rhombohedral Br1 K1 P1 Ti1 (R3m) by PET-OMat-S (machine-learned potential) → arithmetic mean of the Voigt and Reuss shear moduli 16.53 GPa, Young's modulus E in the Hill approximation 42.84 GPa, single-crystal elastic constant C11 55.44 GPa, single-crystal elastic constant C12 25.29 GPa, single-crystal elastic constant C13 22.20 GPa, single-crystal elastic constant C33 64.71 GPa
SnGe4Si (P3m1), P substituting for Sn, 1 in 4 by GGA-PBEsol (remark: doubtful) → substitutional energy 0.15 eV
monoclinic platinum palladium telluride PtPdTe$_4$ (P2$_1$/c) by GGA-PBEsol → a-axis lattice constant 6.597 Å, cell length b 6.587 Å, c 6.568 Å
rhombohedral cobalt copper silicide CoCuSi$_4$ (R$\bar{3}$m), neutral Cu antisite on the Si site ($\mathrm{Cu_{Si}}$) (10-fold site), 24-atom cell, chemical potentials of the pure elements by LDA (remark: doubtful: it includes the strain energy of another functional's geometry) → formation energy E$_f$ 0.62 eV
In2S3 (R-3c), Cd substituting for In, 12.5% Cd by LDA → a-axis lattice constant 6.520 Å, c 17.52 Å, average nearest-neighbor distance at the 6-coordinate dopant site 2.636 Å, change in average atomic volume 0.112 %
rhombohedral gallium aluminum indium oxide GaAl$_2$InO$_6$ (R3) by GGA-PBEsol (remark: doubtful) → m$_h$* (harmonic average over directions) 1.853 m_0
ThAu2 (P6/mmm) by PET-OMat-S (machine-learned potential) → cell volume per atom 22.8 Å³ per atom [experiment: volume 22.25 Å³/atom (diffraction)]
W$_4$Mo intermetallic, thin film exposing the (100) face, parent-cubic {211} orientation, thickness of about 13 Å, with replacement of the outermost tungsten by ruthenium by GGA-PBEsol → density of states within about 0.2 eV of the Fermi energy 0.918 states/eV per atom
orthorhombic scandium aluminum tantalum oxide ScAlTa$_2$O$_8$ (Imm2), substitutional F impurity at the O site ($\mathrm{F_{O}}$) (site 1 of 4), 1-in-24 replacement by GGA-PBE (remark: doubtful) → net spin magnetization integrated over the cell 0.252 μ_B, maximum local spin moment 0.054 μ_B
monoclinic niobium tungsten silicide NbW$_2$Si$_6$ (C2/m) by optB88-vdW (remark: doubtful: it includes the strain energy of another functional's geometry) → ΔE$_f$ -0.19 eV/atom
h-BN-type MgO(10$\bar{1}$0) surface, d$_{slab}$ = 18.3 Å by rigid-ion Morse (force field) → surface energy 1.08 J/m² [experiment: MgO (Fm-3m): mean surface energy 1 J/m² (298 K, in vacuum)]
orthorhombic FeCo intermetallic (Cmmm), (010) surface plane, d$_{slab}$ = 12.1 Å by GGA-PBE → calculated band-gap energy 0.00 eV [experiment: bulk FeCo (phase not stated): band gap 0 eV (metallic, no gap)]